Calculated properties

formula & space group & case & functional & remark & result & experiment \\
\hline
Mn4SbAs3 & P-6m2 & - & r²SCAN+rVV10 & - & site magnetic moment (max.) 3.73 Bohr magnetons; volume magnetization μ_0M 1.17 T; absolute value of the spin polarization at E_F 5 %; energy change from FM to the most stable non-FM ordering 35 meV per magnetic atom & - \\
Ga7Pd4La3 & No. 12 & - & r²SCAN+rVV10 & - & net spin moment 0.00 μB per atom & - \\
Hg3Bi4Sb2 & P-1 & (011) surface & r²SCAN+rVV10 & - & specific surface energy 0.44 J m⁻² & - \\
perovskite VHoO3 & - & - & r²SCAN+rVV10, without spin-orbit coupling, averaged at 300 K, over all directions & - & ⟨m_h*⟩ 6.90 m₀ & - \\
Ni4Nb2O9 & Pbcn & (110) surface & DFT-r2SCAN & - & specific surface energy 1.19 J m⁻² & - \\
VTi2Te4 & No. 12 & (20-1) facet & DFT-r2SCAN & - & hydrogen adsorption energy calculated with the r²SCAN functional 0.557 eV & - \\
Ag2GeSe2S & No. 36 & (100) facet & HSE06, as a correction to r²SCAN+rVV10 & - & HSE06 ionization potential of the most stable surface 5.72 eV; HSE06 electron affinity 4.55 eV & - \\
InLiP2Se6 & No. 5 & - & HSE06+D3 & - & V/N 22.8 Å³/atom & - \\
ErTl2Cl5 & No. 62 & - & r²SCAN+rVV10 & 4f moments left out & net spin moment 0.00 μB per atom & - \\
NiSO4 & No. 63 & - & DFT-HSE06 & - & computed band gap 5.05 eV & - \\
GaIrEr & No. 62 & (100) facet & DFT-r2SCAN & - & vacuum work function 2.86 eV & - \\
Bi16SnO40S7 & No. 1 & - & DFT-HSE06 & - & computed minimum vertical gap between the valence and conduction bands 3.75 eV; computed band-gap energy (incl. SOC) 3.08 eV; theoretical density 7.54 g cm⁻³; signed distance to the hull of all other phases (positive above) 90 meV per atom & - \\
Mg7In8CrF40 & P-1 & - & DFT-r2SCAN & - & theoretical density 4.28 g cm⁻³; signed distance to the hull of all other phases (positive above) 35 meV per atom; E_coh per atom 4.41 eV atom⁻¹ & - \\
MgIrIn & Pmmm & (010) surface & DFT-r2SCAN & - & specific surface energy 1.13 J m⁻² & - \\
Al4Bi2O9 & No. 55 & - & DFT-HSE06 & - & V/N 11.9 Å³/atom & volume = 11.91 Å³/atom (300 K, diffraction) \\
MnGe2Te4 & R-3m & - & r²SCAN+U+rVV10 & - & computed band gap 0.00 eV & - \\